First-principles data

DFT (PBE) gives In substituting for Sn in cubic BaSnO3 (Pm-3m) (1 in 8) a unit-cell parameter a of 4.196 angstrom, a mean dopant-site bond length (CN = 6) of 2.161 angstrom and a volume change per atom of 1.259 %.

DFT (PBE) predicts that NiRb₂Te₂ (Immm, #71) has a volume per atom of 35 Å3/atom.

DFT (r2SCAN) predicts that the (110) surface of YHg (Pm-3m) (15.6 Å film) has an average nearest-neighbor distance of 3.182 angstrom, a film thickness (nucleus to nucleus) of 13.07 angstrom and a shortest interatomic distance of 3.168 angstrom.

DFT (PBEsol) gives AlSi₂ (R3̄m, #166) a volume per atom of 17 Å3/atom.

DFT (PBEsol) gives chromite (Cr₂FeO₄) (remark: doubtful) an electronic DOS in a window of about ±0.4 eV centered on the Fermi energy of 0.451 states/eV per atom and a spin polarization around the Fermi energy of 85.71 %.

DFT (PBE) predicts that chalcopyrite BeN₂Si has a theoretical direct band gap of 3.543 eV.

DFT (PBEsol) predicts that a freestanding sheet of O₄SSeTiZr has an average nearest-neighbor distance of 1.968 angstrom, a geometric thickness (center to center of the outermost atoms) of 5.518 angstrom, a unit-cell parameter a of 3.238 angstrom, a lattice constant b of 3.964 angstrom, an average S nearest-neighbor distance of 1.773 angstrom and an average O nearest-neighbor distance of 1.965 angstrom.

HSE06@PBE gives Ge₄Si (001) (C2/m, #12) (5.5 Å film, hydrogen-capped) a theoretical direct band gap of 2.757 eV. Experimentally, Si0.2Ge0.8 (hexagonal (lonsdaleite, 2H) random alloy, P63/mmc) has a band gap of 0.57 eV (nanostructure, 4 K, photoluminescence).

SevenNet-0 (machine-learned potential) predicts that Ba₄O₁₂PbZr₃ (Im3̄m, #229) has a volume per atom of 16 Å3/atom.

DFT (PBEsol) gives ScAlO3 (R3c) a hole conductivity effective mass (directional harmonic mean) of 1.112 m_0.

SCAN predicts that a neutral native N interstitial (Nᵢ) in anti-NiAs-type NNb (36-atom cell, N-rich) (remark: doubtful: it includes the strain energy of another functional's geometry) has an energy of formation of 4.6 eV.

DFT (PBE) gives Heusler MnNi₂Sn (110) (4.3 Å film) a work function of 4.3 eV.

DFT (PBE) predicts that In₂N₃Sc (100) (Cmc2₁, #36) (5.3 Å film) has a CBM depth below vacuum of 4.3 eV.

DFT (PBEsol) gives a film, in (110) orientation, of InP (about 8 Å thick, with Bi for the outermost P) an average nearest-neighbor distance of 2.589 angstrom, a geometric thickness (center to center of the outermost atoms) of 7.735 angstrom and a nearest-neighbour distance from a substitution site to the rest of the slab of 2.808 angstrom.

DFT (PBE) gives AuSbTe₂ (112̄0) (R3m, #160) (8.3 Å film) a surface energy per unit area of 0.3 J/m^2.

MACE-MPA-0 (machine-learned potential) gives TiWCN (P3m1) a bulk modulus B of 294 GPa.